DFT results

AcCuSi (I4$_1$md) by DFT-r2SCAN -> volume 23 Å³ per atom
SrSc$_4$Au$_4$ (P4/nmm) by DFT-r2SCAN -> volume 22 Å³ per atom
Sr$_2$TiSiO$_6$ (Fm$\bar{3}$m) by r²SCAN+rVV10 -> volume 11 Å³ per atom
YMgIn (P$\bar{6}$2m) by DFT-PBE -> volume 26 Å³ per atom
Cs$_4$Li$_3$F$_7$ (C2) by DFT-r2SCAN -> volume 20 Å³ per atom
tetragonal dimolybdenum boride by DFT-r2SCAN -> volume 12 Å³ per atom [expt.: volume = 12.15 Å³/atom (diffraction)]
ZrRu$_3$C (Pm$\bar{3}$m) by DFT-r2SCAN -> volume 14 Å³ per atom
NdNiRuGe$_2$ (P4/nmm) by DFT-r2SCAN -> volume 17 Å³ per atom
HgZn$_2$F$_6$ (P$\bar{3}$1m) by r²SCAN+rVV10 -> volume 13 Å³ per atom
LaGaBr$_6$ (P2) by DFT-HSE06 -> volume 37 Å³ per atom
Na$_{10}$Ba$_2$O$_7$ (P$\bar{3}$m1) by DFT-r2SCAN -> volume 15 Å³ per atom
AcRhSb (P$\bar{6}$m2), non-spin-polarized by DFT-r2SCAN -> volume 27 Å³ per atom